Computed values

## AuBiAsCl (space group R3m, no. 160), nanosheet, 1L
PBE+D3(BJ) results
cleavage energy: 0.50 J m-2

## MoSeTe (space group P-3m1)
PBE+D3(BJ) results
length of lattice vector a: 3.386 Å
length of lattice vector c: 13.22 Å
ρ_calc: 7.651 g/cm3
mean nearest-neighbor separation: 2.597 Å
mean interlayer distance: 6.612 Å

## K₃NbO₈ (space group I4̄2m, no. 121)
PBE0@PBE results
computed max. energy gap near E_F: 5.841 eV
computed HOMO-LUMO gap: 5.841 eV

## BiGaCS (space group R3m, no. 160)
PBE+D3(BJ) results
volume per atom: 22.1 A^3/atom

## Al₄Hf₂C₅ (space group C2/m, no. 12), nitrogen incorporated on the carbon sublattice (next to 5 Al), substituted fraction x = 1/15
PBEsol results
length of lattice vector a: 5.713 Å
lattice constant b: 3.299 Å
length of lattice vector c: 13.68 Å
mean dopant-site bond length (CN = 5): 2.048 Å
volume change per atom: -0.860 %

## Cd₂SSe (space group R3m, no. 160), nitrogen incorporated on the sulfur sublattice, substituted fraction x = 1/7
PBE results
computed max. energy gap near E_F: 0.637 eV
computed HOMO-LUMO gap: 0.000 eV

## Li₂VO₃(010) surface (space group Cc, no. 9), 12.7 Å thin film
PBE results
net spin moment: 0.17 μ_B/atom

## Ca₂WN₂(010) surface (space group C2/m, no. 12), 7.8 Å thin film
PET-MAD-S 1.6 (machine-learned potential) results
surface energy: 1.00 J m-2

## NiCu₅, (010)-cut slab, ≈11 Å thick, Cu → Au substitution at the outermost Cu sites
PBEsol results
work function Φ: 5.21 eV

## LaY₃Zr₄O₁₄ (space group R3̄m, no. 166)
SevenNet-0+D3(BJ) (machine-learned potential) results
E_f: -3.52 eV per atom

## HfSnS₄ (space group C2/m, no. 12)
PET-MAD-S 1.6 (machine-learned potential) results
remark: doubtful: it includes the strain energy of another functional's geometry
E_f: -1.13 eV per atom

## Ti₃CN₂ (space group C2/m, no. 12), neutral titanium vacancy defect (site 1 of 2), 30 atoms/cell
r2SCAN results
density of electronic states g(E) within roughly 0.4 eV on either side of the Fermi level: 0.259 states/eV per atom

## RuPt (space group P4/mmm), under -1.6% of biaxial strain in the (001) plane
PBEsol results
length of lattice vector a: 2.656 Å

## HfZrCN(010) surface (space group P2₁/m, no. 11), 9.7 Å thin film
PBE results
density of electronic states g(E) within roughly 0.2 eV on either side of the Fermi level: 0.371 states/eV per atom

## ZrTiN₂ (space group R3̄m, no. 166), neutral zirconium-on-titanium antisite defect, 28 atoms/cell
PBE results
density of electronic states g(E) within roughly 0.4 eV on either side of the Fermi level: 0.399 states/eV per atom

## Ge₂SbGaTe₅ (space group P3m1, no. 156), neutral germanium-on-gallium antisite defect, 36-atom simulation cell, with respect to the elemental phases
vdW-DF-cx results
remark: doubtful: it includes the strain energy of another functional's geometry
E_f: 0.25 eV

## seifertite (SiO₂)
SevenNet-0+D3(BJ) (machine-learned potential) results
volume per atom: 7.8 A^3/atom
measured: SiO2 (P3221): volume 12.57 Å³/atom (diffraction)

## WMoSi₄, (100)-cut slab, t_film ≈ 8 Å, surface ∥ parent {001}_tet, Al replacing the outermost Si
PBEsol results
density of electronic states g(E) within roughly 0.2 eV on either side of the Fermi level: 0.744 states/eV per atom

## BN (space group P6̄m2, no. 187), nanosheet, 5-layer
r2SCAN results
reciprocal of the direction-averaged inverse hole effective mass: 2.578 m_0

## CuSnO2 (space group P4mm), sheet, 1 layer
PBE+D3(BJ) results
E_f: -0.71 eV per atom

## YGa2AlN4 (space group Cmm2)
MACE-MPA-0+D3(BJ) (machine-learned potential) results
Debye temperature Θ_D from the average sound velocity: 455.3 K

## 3R-MoS₂, nanosheet, 1L
LDA results
electron affinity (EA): 4.23 eV
measured: MoS2 (P63/mmc): electron affinity 4 eV

## NaLiAg₂Cl₄ (space group Pmm2, no. 25), neutral silver-on-lithium antisite defect, 32 atoms/cell
HSE06 results
computed max. energy gap near E_F: 3.211 eV
computed HOMO-LUMO gap: 3.211 eV

## Co, (001) film, about 12 Å thick, with Ni for the outermost Co
WC results
net spin moment: 1.40 μ_B/atom

## Na6AgAuO2 (space group Fm-3m)
SevenNet-l3i5+D3(BJ) (machine-learned potential) results
volume per atom: 19.3 A^3/atom

## Nb₂CP MAX phase, sulfur incorporated on the phosphorus sublattice, substituted fraction x = 1/8
PBEsol results
substitution energy E_sub: -0.15 eV

## hexagonal MoP(112̄0) surface, 4.8 Å thin film
r2SCAN+rVV10 results
remark: doubtful: it includes the strain energy of another functional's geometry
surface energy: 2.61 J m-2

## HfTiSi₂(100) surface (space group Pmn2₁, no. 31), 5.5 Å thin film
PET-OMat-S (machine-learned potential) results
surface energy: 1.82 J m-2

## Sc₂S₃ (space group Fddd, no. 70), lead incorporated on the scandium sublattice (site 2 of 2), substituted fraction x = 1/16
HSEsol results
remark: doubtful
net spin magnetisation per cell: 0.000 μB
maximum site-projected spin moment: 0.000 μB

## hexagonal Gd2O3 (space group P-3m1), (0001) surface, 17.5 Å film
PBEsol results
maximum site-projected spin moment: 6.761 μB

## Ti₂NbCo₈Al (space group Pmm2, no. 25)
r2SCAN results
remark: doubtful
density of electronic states g(E) within roughly 0.4 eV on either side of the Fermi level: 1.014 states/eV per atom
spin polarization near E_F: -27.15 %
maximum site-projected spin moment: 1.538 μB

## Li₆VCl₈ Suzuki phase, neutral chlorine vacancy defect (6-fold site), 30 atoms/cell
LDA results
net spin magnetisation per cell: 7 μB
maximum site-projected spin moment: 2.434 μB